HSE predicts that TiMo$_{2}$Pt$_{2}$Al$_{3}$ (#99) has a computed electronic band gap of 0.00 eV. HSE gives Pb2SeTe (P-3m1) a computed electronic band gap of 1.40 eV. Experimentally, PbSe0.5Te0.5 (alloy, Fm-3m) has a band gap of 0.3 eV (300 K, optical gap). r2SCAN+D4 gives MgZn$_{2}$F$_{6}$ (#162) a computed electronic band gap of 5.33 eV. DSH predicts that KAuO$_{2}$ (potassium aurate(III)) (#63) (-1.5% biaxial strain in the (001) plane) has a computed electronic band gap of 5.17 eV.